DFT results

1. PbSi2C3 [P63mc]: r2SCAN formation energy from the elements 0.46 eV/atom
2. vanadium(II) selenide [Cmcm, no. 63]: PBEsol lattice constant a 3.780 Å, b 5.959 Å, length of lattice vector c 5.939 Å, theoretical density 6.450 g/cm³, mean distance to the closest neighbouring atom 2.552 Å
3. NiAs2O6 [P-31m], +2% biaxial strain in the (0001) plane, other dimensions held: PBE maximum site-projected spin moment 1.654 μ_B, total energy per atom referenced to zero strain 11.10 meV/atom, average in-plane stress (tensile positive) 8.857 GPa [observed: unstrained NiAs2O6 (P-31m): ordered moment 2.11 μB (for Ni, neutron powder diffraction)]
4. 4H-carborundum, 6 GPa: PBEsol lattice constant a 3.052 Å, length of lattice vector c 9.989 Å, theoretical density 3.306 g/cm³, mean distance to the closest neighbouring atom 1.869 Å, min. C–1NN distance 1.867 Å, longest center-to-vertex distance in the C coordination polyhedron 1.878 Å [observed: SiC (4H, P63mc) at ambient pressure: a = 3.08 Å (may contain about 1 at% Al, X-ray diffraction); SiC (mixed 4H and 6H, P63mc) at ambient pressure: density 3.21 g/cm³ (ceramic, sintered with 1.5 wt% C added, about 0.6 wt% O in powder)]
5. magnesium monoxide [Fm-3m, no. 225]: r2SCAN cell volume per atom 9.2 Å³/atom [observed: volume 9.33 Å³/atom (298 K, diffraction)]
6. Co3Cu [P-3m1, no. 164], (11-20) biaxial strain, ε = +1.5%: PBEsol lattice constant a 2.485 Å, length of lattice vector c 16.35 Å, theoretical density 9.251 g/cm³, mean distance to the closest neighbouring atom 2.429 Å, min. Co–1NN distance 2.421 Å, longest center-to-vertex distance in the Co coordination polyhedron 2.562 Å
7. MgSe2Te2Zn3 [P3m1, no. 156], (0001) biaxial strain, ε = +2.4%: PBEsol harmonic average of the effective mass of holes over crystal directions 0.311 m_0, total energy per atom referenced to zero strain 8.614 meV/atom, average in-plane stress (tensile positive) 2.204 GPa
8. CoNi3Si8 [Cmmm, no. 65], +1.6% uniaxial deformation along [010]: PBE N(E) within ~0.4 eV of EF 0.202 states/eV per atom
9. InTi [P-6m2, no. 187]: PBEsol net magnetization 0.08 Bohr magnetons per atom
10. Nb2Ru5Ti3 [P2/m, no. 10], -0.8% uniaxial deformation along [100]: r2SCAN theoretical energy gap 0.00 eV
11. Mo3N4Ti [P2/m, no. 10]: MACE-MPA-0 (machine-learned potential) polycrystalline shear modulus in the Voigt-Reuss-Hill approximation 169.5 GPa, isotropic Young's modulus in the Voigt–Reuss–Hill (VRH) scheme 441.5 GPa, Hill-averaged Poisson ratio 0.302, polycrystalline P-wave velocity 8.558 km s⁻¹, vt (polycrystal) 4.556 km s⁻¹, θD^el 704.5 K
12. Hf4C3N [R-3m], +1.2% biaxial strain in the (11-20) plane: PET-OMat-S (machine-learned potential) total energy per atom referenced to zero strain 5.719 meV/atom, average in-plane stress (tensile positive) 6.111 GPa
13. CrN3NbTi [P3m1, no. 156], +2% equibiaxial strain in (11-20), other strain components zero: PBEsol net magnetization 0.39 Bohr magnetons per atom
14. As2GeK2 [Ibam, no. 72]: PBE formation energy from the elements -0.41 eV/atom
15. Ti2CGe [P63/mmc], on the lattice of Ti2CSn: LDA N(E) within ~0.2 eV of EF 0.502 states/eV per atom
16. Cd3MgO6Zn2 [P3m1, no. 156]: SevenNet-0 (machine-learned potential) formation energy from the elements -1.41 eV/atom